First-principles data

r2SCAN meta-GGA gives KInMo2O8 (Pnma) an energy offset between the first and second valence bands of 0.00 eV. r2SCAN+SOC gives vacancy-ordered double perovskite Cs2TeCl6 (Fm-3m) a hole-band spin splitting of 0.00 meV, a valence-band spin-splitting strength α$_v$ of 0.00 eV Å, a spin splitting of the conduction band of 0.00 meV and a spin-splitting strength α in the conduction band of 0.00 eV Å. r2SCAN meta-GGA predicts that Mg$_2$Pt$_3$In (Cmmm) has a 11 component of the elastic stiffness tensor in Voigt notation of 225 GPa, a 12 component of the elastic stiffness tensor in Voigt notation of 113 GPa, a 13 component of the elastic stiffness tensor in Voigt notation of 117 GPa, a 22 component of the elastic stiffness tensor in Voigt notation of 222 GPa, a 23 component of the elastic stiffness tensor in Voigt notation of 116 GPa and a 33 component of the elastic stiffness tensor in Voigt notation of 215 GPa. HSE06 hybrid DFT predicts that CH$_5$O$_3$P (P2$_1$/c) has a calculated band gap of 8.12 eV. r2SCAN meta-GGA gives RbVO$_2$(SeO$_4$)·3H$_2$O (P2$_1$) an energy offset between the first and second valence bands of 0.00 eV. r2SCAN+rVV10 predicts that Na$_2$LiTaS$_4$ (P-42m) has a m$_e$* (DOS) of 2.2 m_0, a conduction band effective density of states N$_c$ at room temperature of 8.3e+19 cm⁻³, an energy distance from the lowest conduction band to the next of 0.01 eV, an effective mass of holes of 3.9 m_0, a density of states effective mass of holes of 5.5 m_0 and an effective DOS N$_v$ (T = 300 K) of 3.2e+20 cm⁻³. r2SCAN meta-GGA gives MgAg$_{14}$Ga (Amm2) a D(E$_F$) of 0.34 per eV per atom. r2SCAN meta-GGA gives Ca$_2$Al$_2$Hf$_2$O$_9$ (Pbcn) a conduction-band effective mass of 2.80 m_0. r2SCAN+U gives BiNiPoO6 (P-31c) a local magnetic moment on O of 0.00 μB. r2SCAN meta-GGA gives BaAgZnF$_6$ (C2) a silver 4d occupation number per atom of 9.3, a VBM-referenced center of mass of the occupied Ag 4d partial DOS of -2.33 eV, a barium 5p occupation number per atom of 5.9, a VBM-referenced center of mass of the occupied Ba 5p partial DOS of -9.98 eV, a zinc 3d occupation number per atom of 10 and a VBM-referenced center of mass of the occupied Zn 3d partial DOS of -3.33 eV. r2SCAN meta-GGA predicts that LaHg$_2$ (P6/mmm) has a real part of the dielectric constant at a wavelength of 633 nm of -12 and an optical dielectric constant (imaginary part, 633 nm) of 18. When IrSn4 (I41/acd) is measured, the volume is 22.66 Å³/atom (diffraction). r2SCAN meta-GGA gives IrSn$_4$ (Ccce) an average volume per atom of 23.2 Å3/atom.